Q: What does DFT-r2SCAN give for lutetium beryllium oxide (Lu<sub>2</sub>BeO<sub>4</sub>) (Pnma)?
A: The theoretical density is 8.14 g/cm^3, the ΔE vs. competing phases is 42 meV/atom and the atomisation energy per atom is 6.97 eV/atom.

Q: What does r²SCAN+rVV10 give for Tl2ScInS4 (R-3m)?
A: The magnetic moment is 0.00 μB/atom.

Task: estimate the DFT-r2SCAN result for the (0001) surface of lutetium indium oxide (Lu<sub>3</sub>InO<sub>6</sub>) (R-3).
Answer: surface energy γ 1.54 J m⁻²

Q: What does DFT-r2SCAN give for magnesium gallium oxide (Mg<sub>5</sub>Ga<sub>6</sub>O<sub>14</sub>) (P-1)?
A: The modulus of rigidity (G) is 104 GPa and the Young's modulus E is 261 GPa.

Task: estimate the DFT-r2SCAN result for ReRuB4 (P-6m2).
Answer: volume per atom 8.9 Å3/atom

Task: estimate the DFT-r2SCAN result for a (041)-oriented LaSiSb surface (Cmcm).
Answer: surface energy γ 0.80 J m⁻²

As measured, RhBi2 (P21/c) has a volume of 24.14 Å³/atom (diffraction).
Q: What does optB86b-vdW give for the Rh-Bi compound RhBi<sub>2</sub> (P-1)?
A: The volume per atom is 25.5 Å3/atom.

Q: What does DFT-r2SCAN give for FeCu<sub>2</sub>SiSe<sub>4</sub> (I-42m)?
A: The theoretical density is 5.20 g/cm^3, the ΔE vs. competing phases is 19 meV/atom and the atomisation energy per atom is 3.78 eV/atom.

Q: What does Boltzmann equation in r²SCAN+rVV10 give for CdPbSiS<sub>4</sub> (P2<sub>1</sub>2<sub>1</sub>2<sub>1</sub>)?
A: The proportion of κ<sub>lat</sub> due to interband phonon tunnelling at 300 K (r2SCAN with vdW interactions) is 40 %, the ratio of κ<sub>L</sub> in the most conductive direction to that in the least conductive at 300 K (Boltzmann transport, r²SCAN) is 1.17, the smallest principal value of the lattice thermal conductivity tensor at 300 K from the Boltzmann transport equation with r²SCAN is 0.47 W m⁻¹ K⁻¹, the mean phonon Γ/ω (r2SCAN+vdW, 300 K) is 5.4 % and the BTE-calculated mean phonon thermal conductivity κ<sub>ph</sub> at 300 K using the r²SCAN functional is 0.51 W m⁻¹ K⁻¹.

Q: What does r²SCAN+U give for langbeinite-type Mo<sub>3</sub>Ni<sub>2</sub>Cs<sub>2</sub>O<sub>12</sub> (temperature: 300)?
A: The r2SCAN+U BTE 4ph share of heat-carrying phonon scattering at T = 300 K is 26.4 % and the Λ<sub>50</sub> (r2SCAN+U phonon BTE, 300 K) is 23.6 nm.

Task: estimate the DFT-r2SCAN result for copper indium gallium selenide (Cu<sub>3</sub>In<sub>2</sub>GaSe<sub>6</sub>) (C2).
Answer: formation energy from the elements -0.56 eV/atom

Q: What does DFT-r2SCAN give for Ca2MgC3P2 (P-3m1)?
A: The K<sub>0</sub> is 72 GPa.

Q: What does DFT-r2SCAN give for rhodium beryllium silicide (Rh<sub>4</sub>BeSi<sub>2</sub>) (Pnma)?
A: The magnetic moment is 0.00 μB/atom.

Task: estimate the r²SCAN+U result for Ni<sub>3</sub>B<sub>7</sub>O<sub>13</sub>I (R3c).
Answer: formation energy from the elements -2.25 eV/atom

Task: estimate the r²SCAN+rVV10 result for the Cu-Sn compound Cu<sub>3</sub>Sn (P6<sub>3</sub>/mmc).
Answer: plasma energy along the a direction 7.31 eV, plasma energy along the b direction 7.31 eV, plasma frequency ω<sub>p</sub> along c 7.38 eV and ω<sub>p</sub> (maximum over directions) 7.38 eV

Q: What does DFT-r2SCAN give for D019 Co3Pt (P63/mmc)?
A: The magnetic moment is 1.51 μB/atom.

Q: What does DFT-r2SCAN give for BP4O7N3 (Cc)?
A: The formation energy from the elements is -1.75 eV/atom.

Q: What does Meep, on r²SCAN+rVV10 with the gap of HSE06 give for Sc5InSn3Se12 (P3m1)?
A: The polarization extinction ratio (PER) of the wire grid at 365 nm is 57.5 dB and the WGP transmittance at 365 nm is 59 %.

Task: estimate the DFT-r2SCAN result for the (102) surface of magnesium beryllium telluride (MgBe<sub>3</sub>Te<sub>4</sub>) (I-42m).
Answer: IP 5.63 eV

Q: What does DFT-r2SCAN give for a (013)-oriented Ga<sub>2</sub>ZnIr<sub>2</sub>RuGe<sub>2</sub> surface (Pnna) (remark: perhaps lowered by a distortion)?
A: The surface energy γ is 1.55 J m⁻².

Task: estimate the Boltzmann equation in PET-OMat, on a structure that the potential relaxed and DFT didn't result for gadolinium copper oxide (GdCuO<sub>2</sub>) (R-3m) (temperature: 300).
Answer: fractional contribution of the wave-like channel to κ<sub>ph</sub> at T = 300 K from the BTE using a machine-learning potential (MLP) 0.86 %, four-phonon scattering fraction for heat-carrying phonons at 300 K (BTE, MLIP) 20.4 %, phonon mean free path at which the normalized cumulative κ<sub>L</sub> reaches 0.5 (BTE with an MLFF, T = 300 K) 118.0 nm, aa component of the lattice thermal conductivity tensor at 300 K (phonon Boltzmann equation, ML interatomic potential) 12.37 W m⁻¹ K⁻¹, MLIP-BTE κ<sub>l</sub> ∥ b at 300 K 12.37 W m⁻¹ K⁻¹ and MLIP-based BTE lattice thermal conductivity along c at 300 K 16.86 W m⁻¹ K⁻¹

Q: What does PBEsol, from the optical spectrum give for the Ba-Pd compound Ba<sub>2</sub>Pd (I4<sub>1</sub>/amd) (wavelength: 633, thickness: 10)?
A: The intraband plasma frequency is 2.30 eV.

Task: estimate the DFT-r2SCAN result for Ti4CO3 (Pm-3m).
Answer: K<sub>0</sub> 238 GPa

Q: What does DFT-r2SCAN give for Mo2ScLuC4 (P-3m1)?
A: The calculated bandgap is 0.00 eV.